Measurements on TiO2 (P42/mnm) find a volume of 10.40 Å³/atom (diffraction). DFT-PBE gives rutile (titanium dioxide) a cell volume per atom of 11 Å3/atom.
rSCAN predicts that the (100) facet of CoCuSi2 (Pmn21, orthorhombic) (10.2 Å thick film) (remark: doubtful: it includes the strain energy of another functional's geometry) has an E_surf of 1.7 J/m^2.
PET-OMat-S (machine-learned potential) predicts that Ag substituting for Si in stishovite (SiO2) (P42/mnm) (1 in 8) has a substitution energy of 10.4 eV.
DFT-PBEsol gives indium incorporated on the lithium sublattice in LiSr4Mg (I422, tetragonal) (substitution level 1/4) a D(E) averaged from about 0.4 eV below to about 0.4 eV above EF of 1.130 states/eV per atom.
DFT-PBEsol predicts that Zr3WRu2Si3 (Amm2) has a formation enthalpy of -0.9 eV per atom.
DFT-PBE predicts that ordered Ga0.75Al0.25P0.5As0.5 (R3m, rhombohedral) has an a of 3.975 Å and a cell length c of 38.97 Å.
DFT-PBEsol gives Lu2Zn17 (R-3m, rhombohedral) a formation enthalpy of -0.2 eV per atom.
r2SCAN+rVV10 gives D019 MoCo3 (P63/mmc) a D(E) averaged from about 0.2 eV below to about 0.2 eV above EF of 0.671 states/eV per atom, a spin polarization around the Fermi energy of 25.91 % and a largest on-site spin moment of 0.824 μB.